Within r2SCAN, monoclinic ScBr<sub>2</sub>I (C2/m, no. 12) is found to have a computed energy gap of 3.0 eV. tetragonal Na<sub>4</sub>OBr<sub>2</sub> (I4/mmm, no. 139) was studied in r2SCAN, where its computed energy gap equals 2.7 eV. monoclinic ordered AgGaS<sub>0.5</sub>Se<sub>1.5</sub> (C2, no. 5) was studied in N12, where its computed energy gap equals 0.7 eV. monoclinic ordered Ga<sub>0.25</sub>Al<sub>0.75</sub>P<sub>0.25</sub>As<sub>0.75</sub> (Cm, no. 8) (ε<sub>biax</sub> = -1.5% in the (010) plane, all other strains zero) was studied in r²SCAN0, where its computed energy gap equals 2.8 eV. In the lab, CdTe (P63mc) shows a band gap of 1.47 eV (film, UV-Vis absorption). Within HSE06, wurtzite CdTe (strained +1.5% in shear between [11-20] and [1-100]) is found to have a computed energy gap of 1.5 eV. Within HSE06, tetragonal Pd<sub>6</sub>WMg (P4/mmm, no. 123) is found to have a computed energy gap of 0.0 eV. Within HISS, InGa2BP4 (R3m) (+0.5% biaxial strain in the (0001) plane) is found to have a computed energy gap of 1.2 eV. rhombohedral AuLaO<sub>2</sub> (R-3m, no. 166) (at 4 GPa) was studied in HSE06, where its computed energy gap equals 3.7 eV.